- Sc3GaPb in Pm-3m: PBEsol volume 25 Å³ per atom
- Na2SnGeBr6 in R3: PBEsol volume 31 Å³ per atom
- ordered Ge0.125Si0.875 in P3m1, #156, -1.5% biaxial strain in the (10-10) plane: GFN1-xTB (tight binding) volume 22 Å³ per atom
- LuAlTa2O8 in Cmmm, #65: PBEsol volume 11 Å³ per atom
- AgZnAlS3 in Cm, #8: r2SCAN volume 21 Å³ per atom
- ordered Mo0.25W0.75 in Immm, #71: HSE06 volume 16 Å³ per atom
- YSnSb2 in P4/mmm: vdW-DF2 volume 34 Å³ per atom
- Li2Ga in Cmcm, #63: PBEsol volume 15 Å³ per atom [expt.: volume = 15.83 Å³/atom (diffraction)]
- Hf2TiN in Immm, #71: HSE06 volume 16 Å³ per atom
- PtCu3 in C2/m, #12: PBEsol volume 12 Å³ per atom
- RhGa2In in I-4m2, #119: PBEsol volume 16 Å³ per atom
- LuIn2GaN4 in P3m1, #156: PET-MAD-S 1.6 (machine-learned potential) volume 15 Å³ per atom